Calculated properties

Q: What does r2SCAN give for a sheet of ZrS2?
A: The IP is 6.80 eV.

Task: estimate the MACE-MPA-0 (machine-learned potential) result for Pb2BiNbO6 (P4/mmm, #123) (remark: without LO-TO splitting).
Answer: highest phonon wavenumber at q = 0 (without LO–TO splitting) 690 cm^-1

Task: estimate the PBE result for Pt3NiTe4 (R3m, #160) (remark: doubtful: it includes the strain energy of another functional's geometry).
Answer: heat of formation -0.13 eV/atom

Task: estimate the LAK result for FeCoB (Cm, #8) (remark: doubtful: it includes the strain energy of another functional's geometry).
Answer: heat of formation -0.07 eV/atom

Task: estimate the PBEsol result for Sc2InGaO6 (R3).
Answer: CBM effective mass 0.42 m₀

Task: estimate the PBEsol result for In2B2AlP5 (Cm).
Answer: ⟨d⟩ from the B site to its 4 NNs 2.042 Å

Task: estimate the r2SCAN result for C15 ScAl2.
Answer: heat of formation -0.55 eV/atom
Measurements on it find a formation enthalpy of -141.6 kJ/mol (reaction calorimetry).

Q: What does PET-OMat-S (machine-learned potential) give for LaCrGe3 (P63/mmc, #194) (+3% biaxial strain parallel to (11-20))?
A: The atomic volume is 20.2 Å³ per atom.
When unstrained LaCrGe3 (P63/mmc) is measured, the volume is 19.20 Å³/atom (295 K, diffraction).

Task: estimate the r2SCAN result for K2TaNbO6 (P4mm, #99).
Answer: atomic volume 12.8 Å³ per atom

Task: estimate the HSE06@PBE result for KBe2BO3F2 (R32) (at 20 GPa).
Answer: theoretical energy band gap 10.53 eV
In experiments on KBe2BO3F2 (R32) at ambient pressure, the optical gap is 9.7 eV (7 K, lowest).

Task: estimate the LDA result for MgHgS2 (R3m).
Answer: heat of formation -0.87 eV/atom

Q: What does PBE give for Ge3Si (R-3m)?
A: The a is 4.014 Å, the c-axis lattice parameter is 39.29 Å, the density ρ is 4.469 g/cm^3, the average nearest-neighbor distance ⟨d_NN⟩ is 2.436 Å, the min. Ge–1NN distance is 2.447 Å and the d_max from Ge to its first coordination shell is 2.492 Å.

Task: estimate the PBEsol result for orthorhombic Ba2LaCu3O7 (-1% biaxial strain parallel to (001)).
Answer: density of states N(E) averaged over approximately E_F ± 0.4 eV 0.403 states/eV per atom

Q: What does MACE-MPA-0 (machine-learned potential) give for ScInGa2O6 (R3, #146) (R3 atomic arrangement with 50% mixed pairs)?
A: The heat of formation is -2.30 eV/atom.

Q: What does SCAN give for In3P2As (P3m1, #156)?
A: The theoretical energy band gap is 0.54 eV.

Q: What does PET-OMat-S+D3(BJ) (machine-learned potential) give for double perovskite Ba2ScNbO6 (Fm-3m, #225) (+0.8% biaxial strain parallel to (001))?
A: The atomic volume is 14.4 Å³ per atom.

Q: What does PBE give for Ta2O5 (Cmmm, #65) (uniaxial ε_[100] = +3%, ε_⊥ = 0)?
A: The average nearest-neighbor distance ⟨d_NN⟩ is 1.971 Å, the min. Ta–1NN distance is 1.933 Å and the d_max from Ta to its first coordination shell is 2.222 Å.

Task: estimate the LDA result for BaBiS2F (P4/nmm, #129) (keeping the SrBiS2F lattice) (remark: doubtful).
Answer: theoretical direct band gap 0.727 eV

Q: What does PBEsol give for KSr2AsI2 (P-6m2, #187) (remark: without LO-TO splitting)?
A: The highest phonon wavenumber at q = 0 (without LO–TO splitting) is 176 cm^-1.

Q: What does PBE give for LiPbP (P42/mmc)?
A: The density of states N(E) averaged over approximately E_F ± 0.2 eV is 0.196 states/eV per atom, the Hill-averaged shear modulus G_H is 9.46 GPa, the modulus of elasticity (Hill average) is 26.09 GPa, the C11 is 67.26 GPa, the C12 is 21.68 GPa and the C13 is 24.38 GPa.

Task: estimate the revPBE+D3(BJ) result for InGa7Se7S (P3m1, #156).
Answer: CBM effective mass 0.12 m₀

Q: What does HSE06@PBE give for 6H-ZnS (P63mc, #186) (-1.5% strain applied along the [0001] axis)?
A: The theoretical energy band gap is 3.18 eV.
In the lab, unstrained ZnS (6H, P63mc) shows a band gap of 3.84 eV.

Q: What does PET-OMat-S (machine-learned potential) give for ScInZr2N4 (Cmmm, #65)?
A: The bulk modulus K is 202 GPa.

Q: What does PBE+D3 give for Al2SSe2 (P3m1, #156) (pressurized to 3 GPa)?
A: The theoretical energy band gap is 0.26 eV.